{"formula": "Ca3Sn2Se5", "sg": "R-3m", "xc": "r2SCAN", "r2SCAN high-frequency relative permittivity": 9.11}
{"formula": "CaSnN2", "sg": "R-3m", "xc": "r2SCAN", "r2SCAN high-frequency relative permittivity": 6.64}
{"formula": "monoclinic Hg2GeSe2S2", "sg": "P21", "xc": "r2SCAN", "r2SCAN high-frequency relative permittivity": 8.08}
{"formula": "rhombohedral H3SI", "sg": "R3m", "xc": "r2SCAN", "r2SCAN high-frequency relative permittivity": 4.31}
{"formula": "tetragonal K2CdSnS4", "sg": "I-4", "xc": "r2SCAN", "r2SCAN high-frequency relative permittivity": 4.20}
{"formula": "CsSb(OH)4", "sg": "C2", "xc": "r2SCAN", "r2SCAN high-frequency relative permittivity": 2.83}
{"formula": "CaBrCl", "sg": "Pmn21", "xc": "r2SCAN", "r2SCAN high-frequency relative permittivity": 2.86}
{"formula": "tetragonal Ga4GeS4", "sg": "I-4", "xc": "r2SCAN", "r2SCAN high-frequency relative permittivity": 7.04}
{"formula": "NaLiCO3", "sg": "P-62m", "xc": "r2SCAN", "r2SCAN high-frequency relative permittivity": 2.25}
{"formula": "baddeleyite-type NbON", "xc": "r2SCAN", "r2SCAN high-frequency relative permittivity": 9.40}
{"formula": "Li5H4F", "sg": "R3m", "xc": "r2SCAN", "r2SCAN high-frequency relative permittivity": 2.72}
{"formula": "triclinic Ag2Mo2O7", "xc": "r2SCAN", "r2SCAN high-frequency relative permittivity": 5.48}
{"formula": "hexagonal GeTe", "sg": "P63mc", "xc": "r2SCAN", "r2SCAN high-frequency relative permittivity": 7.77, "expt.": "GeTe (R3m): electronic permittivity 35 (2e+20 carriers per cm³, p-type)"}
{"formula": "2H-CuAlO2", "sg": "P63/mmc", "xc": "r2SCAN", "r2SCAN high-frequency relative permittivity": 5.25, "expt.": "CuAlO2 (R-3m): electronic permittivity 3.6 (single crystal, along c, refractive index from interference fringes)"}
{"formula": "monoclinic Sr3O(O2)2", "sg": "C2/m", "xc": "r2SCAN", "r2SCAN high-frequency relative permittivity": 3.26}
{"formula": "double perovskite Ba2LuSbO6", "xc": "r2SCAN", "r2SCAN high-frequency relative permittivity": 4.01}